DFT results

At the DFT (r2SCAN) level, Ba2CuScO4 (P4/mmm) shows a heat of formation of -2.80 eV per atom. According to an independent-particle absorption spectrum (r2SCAN, shifted to HSE06's gap), Sn2MnO6 (P42/mnm, tetragonal) has a zero-frequency birefringence at the independent-particle level of 0.132, a difference in optical absorption threshold between polarizations of 0.26 eV, a static refractive index in the independent-particle approximation of 2.21, a high-frequency dielectric constant ε∞ in the independent-particle approximation of 4.88, a photovoltaic efficiency limit for an absorber thickness of 50 nm of 0.2 % and a computed offset of the absorption edge above Eg of 1.16 eV. According to Eliashberg theory (on r2SCAN's linear response, with PBEsol's spin-orbit correction), ZnIr2Hf (Fm-3m, cubic) has an electronic heat capacity coefficient calculated with r2SCAN, after any correction for spin-orbit interaction of 0.75 mJ/(mol K²), an anisotropic Eliashberg Tc (r2SCAN, with any spin-orbit correction) of 0.0 K, an electron-phonon coupling strength from r²SCAN with any correction for spin-orbit interaction of 0.05, an isotropic Eliashberg Tc (r2SCAN, SOC-corrected where applicable) of 0.0 K, a product λ⟨ω²⟩ of EPC constant and mean square phonon frequency of 10.8 meV² and a logarithmic moment ω_log of the Eliashberg spectral function at the r2SCAN level, after any spin-orbit correction of 12.4 meV. At the Boltzmann equation in r2SCAN+rVV10 level, tetradymite-type Sb2Te2Se shows an off-diagonal share of the lattice thermal conductivity at 300 K from r2SCAN Boltzmann transport of 8.47 %, a κL anisotropy (max/min) at 300 K from the r²SCAN phonon BTE of 3.73, a lattice contribution to the thermal conductivity along the least conducting axis at 300 K, calculated by solving the BTE with the r²SCAN functional of 0.68 W/(m·K), a r2SCAN Boltzmann-equation mean phonon linewidth relative to frequency at 300 K of 3.39 % and an orientation-averaged phonon thermal conductivity at 300 K from r²SCAN Boltzmann transport calculations of 1.92 W/(m·K). According to r2SCAN+rVV10, the (001) surface of PdIn4 (P4/nbm) has a specific surface energy of 0.60 J/m². According to DFT (r2SCAN), VNb2C2 (R-3m, rhombohedral) (spin-orbit: if heavy) has a line resistivity at 8 nm linewidth and 300 K (square cross-section, r2SCAN with any spin-orbit coupling correction) of 30.4 μΩ cm. At the r2SCAN+rVV10 level, Sn2ZnCdAs4 (I-4, tetragonal) shows a mean atomic volume of 26.4 A^3/atom. At the hybrid DFT (HSE06) level, HgCu2GeTe3S (Cm, monoclinic) shows a mean atomic volume of 26.5 A^3/atom. According to r2SCAN+DMFT at 600 K with a fixed double counting, paramagnetic, with an assumed rate for phonons, FeIr (P-6m2) has a DMFT-calculated specific electrical resistance at 600 K of 31 μΩ cm. At the r2SCAN+rVV10 level, BN (P63/mmc, hexagonal) shows a heat of formation of -1.40 eV per atom. Experiment gives BN (P63/mmc) a formation enthalpy of -254.4 kJ/mol (hexagonal, 298 K). At the HSEsol level, Ga2GeS (I-42d) shows a computed band-gap energy of 1.61 eV. According to DFT (r2SCAN), InS (I4/mmm, tetragonal) has a mean atomic volume of 22.3 A^3/atom. When InS (Pnnm) is measured, the volume is 23.29 Å³/atom (diffraction). According to DFT (r2SCAN), Ni3B (Pnma) has a net spin moment of 0.00 μB/atom. According to hybrid DFT (HSE06), Ga2La4O9 (P21/c, monoclinic) has a heat of formation of -3.08 eV per atom. At the DFT (r2SCAN) level, Al2Ca3O6 (R3c, rhombohedral) (temperature: 300) shows a lattice thermal conductivity along the most conductive direction at 300 K (BTE, r2SCAN) of 1.63 W/(m·K), an isotopically pure average lattice thermal conductivity at 300 K (r2SCAN, BTE) of 1.60 W/(m·K), a fractional four-phonon contribution to the inverse lifetime of heat-carrying phonons at 300 K from Boltzmann transport theory at the r2SCAN level of 17.5 %, a r2SCAN BTE mean free path Λ50 at 50% thermal conductivity accumulation at 300 K of 9.1 nm, a κph,a (300 K, r2SCAN BTE) of 1.59 W/(m·K) and a b-axis κl at T = 300 K obtained by solving the BTE with the r²SCAN functional of 1.59 W/(m·K). At the DFT (r2SCAN) level, V3Ca2O8 (C2/m, monoclinic) (remark: the magnetic order is undecided) shows a net spin moment of 0.23 μB/atom. According to DFT (r2SCAN), Zr32C31 (Pm-3m) has a second-largest principal plasma energy ħω_p as a fraction of the largest of 1, an integrated solar absorptance A_sol of an optically flat surface of 52 %, a visible light transmittance of a film 10 nm thick of 31 %, a −Re(ε)/Im(ε) at a wavelength of 633 nm of 0.00, a reflectivity at 633 nm of 46 % and a reflectance difference between polarizations at 633 nm of 0 points. At the ensemble Monte Carlo (on r2SCAN's valleys corrected by HSE06) level, Ga2CaS4 (R-3m, rhombohedral) shows an electron ⟨v⟩ over the first 50 nm travelled at F = 100 kV/cm of 1.71 10⁷ cm/s and a v_drift (electrons, F = 100 kV/cm) of 1.79 10⁷ cm/s. According to anisotropic Eliashberg theory in r2SCAN, Ti2Rh3 (I4/mmm) has an anisotropic Eliashberg Tc (r2SCAN, with any spin-orbit correction) of 2.3 K. According to DFT (r2SCAN), AlCuSeS (I212121, orthorhombic) has a mean atomic volume of 19.9 A^3/atom. At the r2SCAN+rVV10 level, AuSbTe (C2/c, monoclinic) shows a crystallographic density Dx of 9.09 g/cm3, an energy above the convex hull of competing phases of -37 meV atom⁻¹ and a cohesive energy (E_coh) of 3.16 eV per atom. According to DFT (r2SCAN), AlCd4Y5 (P4/mmm, tetragonal) has a heat of formation of -0.41 eV per atom. At the r2SCAN+rVV10 level, Sn2ZnAs2 (R-3m, rhombohedral) shows a mean atomic volume of 22.6 A^3/atom. At the DFT (r2SCAN) level, a (110)-oriented surface of PtFe5 (Cmmm, orthorhombic) shows a specific surface energy of 2.45 J/m². According to r2SCAN+U+rVV10, CuSr2O3Cl (P4/nmm, tetragonal) has a heat of formation of -2.24 eV per atom. At the rev-vdW-DF2 level, Ag5Pd3 (Cmmm, orthorhombic) shows a net spin moment of 0.00 μB/atom. At the DFT (r2SCAN) level, a (141)-oriented surface of Nb6Si5 (Ibam, orthorhombic) shows a specific surface energy of 2.20 J/m². At the r2SCAN, with independent particles level, AlGaO2 (R-3m, rhombohedral) shows an Im(ñ) of the film at 193 nm of 0.65 and a n (film, λ = 193 nm) of 1.55. According to linear response in r2SCAN, AuAs2 (C2/c, monoclinic) has a total EPC strength of 0.69. According to DFT (r2SCAN), TlZr4C3 (R-3m, rhombohedral) has a transport spin polarization (negative if minority spins dominate) of 0.00 %, a ħω_p (minimum over directions) of 2.64 eV, a max. eigenvalue of the ωp tensor of 3.60 eV, a ρλ figure of merit of 25.3 10⁻¹⁶ Ω m², a (ρλ)_min (best transport axis) of 21.5 10⁻¹⁶ Ω m² and a ρλ along the worst axis of 39.7 10⁻¹⁶ Ω m². At the r2SCAN+rVV10 level, PbNa2O2 (Pbcn, orthorhombic) shows a net spin moment of 0.00 μB/atom. According to hybrid DFT (HSE06), Ba4OF6 (P42/nmc, tetragonal) has a computed lowest direct bandgap of 5.03 eV.